Compound	Space group	Case	Method	Remark	Result	measured
Sr4O2SBr2	C2/m	-	HISS	-	calculated lowest direct bandgap 4.105 eV	-
Cd3HgS3Te	R3m	-	vdW-DF	without LO-TO splitting	highest Γ-point phonon frequency 253 cm⁻¹	-
CN	Pnnm	-	AM05	-	mean electronic dielectric constant ε∞ 5.279; n∞ (orientational average) 2.298	CN (Pbca): refractive index 1.462 (film, at 670 nm, 100 K, two-laser interferometry)
ordered InP0.5Sb0.5	R3m	-	DFT (LDA)	-	GH 25.14 GPa; E_VRH 65.50 GPa; elastic stiffness c11 92.13 GPa; elastic stiffness c12 39.82 GPa; elastic stiffness c13 32.53 GPa; elastic stiffness c33 104.3 GPa	-
ZnPbAs2	R3m	-	DFT-PBEsol	without LO-TO splitting	highest Γ-point phonon frequency 225 cm⁻¹	-
CaYAg2Ga4	Amm2	-	DFT-PBEsol	-	ρ(300 K) 25.3 μΩ-cm	-
MgGa2SiN4	Pmm2	at the lattice parameters of MgGa2GeN4	DFT (LDA)	-	calculated lowest direct bandgap 1.549 eV	-
Rh7Al	Fm-3m	-	r2SCAN+rVV10	-	formation energy -0.28 eV per atom	-
Ti4Mo3Ir	Pmmm	-	DFT-r2SCAN	-	DOS within ~0.2 eV of EF 1.115 states/eV per atom	-
RbBeSb	P-6m2	-	DFT-r2SCAN	-	mean atomic volume 29.9 Å3/atom	-
AgCd2AlTe4	I-42m	ε_biax = +1.5% in the (001) plane	DFT (LDA)	-	calculated Eg 0.80 eV	-
TiRu3RhAl3	Amm2	-	DFT-r2SCAN	-	crystallographic density Dx 8.210 g cm⁻³; mean nearest-neighbour (NN) spacing 2.583 Å; a 4.264 Å; b-axis lattice constant 8.449 Å; c 6.006 Å; mean Ti-site bond distance (CN = 14) 2.773 Å	-
HfPt2In	P4/mmm	-	DFT-r2SCAN	without LO-TO splitting	highest Γ-point phonon frequency 163 cm⁻¹	-
RbLaSnBr6	P312	ε_biax = -1% in the (11-20) plane	sX-LDA	-	calculated lowest direct bandgap 3.918 eV	-
Cs2Li2SSe	P4mm	-	DFT-r2SCAN	doubtful	me* 0.66 m_0	-
ScCuOS	P4/nmm	at p = 5 GPa	DFT-PBEsol	-	total (electronic + ionic) dielectric constant 26.5	-
Ni7Ag	Fm-3m	at the lattice parameters of Pd7Ag	DFT-r2SCAN	-	electron spin polarization in an energy window around EF -76.78 %; maximum spin magnetic moment on a single atom 0.910 μ_B	-
ordered Cd0.5Hg0.5S	C2	-	DSH	-	calculated Eg 1.63 eV	-
ordered K0.5Na1.5Te	P-4m2	-	DFT-PBEsol	-	formation energy -0.90 eV per atom	-
InGa2Al2As5	I-4m2	+1.5% [110] uniaxial strain	DFT-HSE06	-	lowest Γ-point phonon frequency excluding acoustic modes (imaginary reported as negative) 55.38 cm⁻¹	-
ordered Mg0.875Zn0.125O	Pmmm	-	PET-MAD-S 1.6 (machine-learned potential)	-	mean atomic volume 9.3 Å3/atom	-
TaWRu4	Cmmm	-	DFT-r2SCAN	-	bulk modulus B 262 GPa	-
Li7Zn	Fm-3m	-	DFT-PBEsol	-	lowest Γ-point phonon frequency excluding acoustic modes (imaginary reported as negative) 85.86 cm⁻¹; electron-phonon coupling strength λ 0.518; electron mean free path (EMFP) at 300 K 6.554 nm	-
W2O2Cl3F3	Pm	-	rVV10	-	DOS within ~0.4 eV of EF 0.621 states/eV per atom; GH 22.09 GPa; E_VRH 55.85 GPa; highest Gamma-point phonon wavenumber of the calculated cell 795.9 cm⁻¹; Hill-averaged Poisson ratio 0.264	-